{"formula": "Ni₇Fe₂Si₃O₁₆", "sg": "R3m", "xc": "r2SCAN meta-GGA", "volume [Å³/atom]": 10}
{"formula": "SrAl3Ge2", "sg": "P2/m", "xc": "r2SCAN meta-GGA", "volume [Å³/atom]": 22}
{"formula": "TlIn₃S₅", "sg": "P2₁/m", "experimental value": "TlIn3S5 (C2/m): volume = 23.56 Å³/atom (diffraction)", "xc": "r2SCAN meta-GGA", "volume [Å³/atom]": 25}
{"formula": "Sc₂Ti₃Co₃Pd₁₂", "sg": "R3̄m", "xc": "r2SCAN meta-GGA", "volume [Å³/atom]": 15}
{"formula": "Sr₄CaSi₂", "sg": "Pbam", "xc": "r2SCAN meta-GGA", "volume [Å³/atom]": 35}
{"formula": "Cd₃Be₂O₅", "sg": "P4₂/mnm", "xc": "r2SCAN meta-GGA", "volume [Å³/atom]": 11}
{"formula": "ZnMo₂O₅", "sg": "Cc", "xc": "r2SCAN meta-GGA", "volume [Å³/atom]": 11}
{"formula": "K3Na(SeS)(CO3)", "sg": "P1", "xc": "r2SCAN meta-GGA", "volume [Å³/atom]": 22}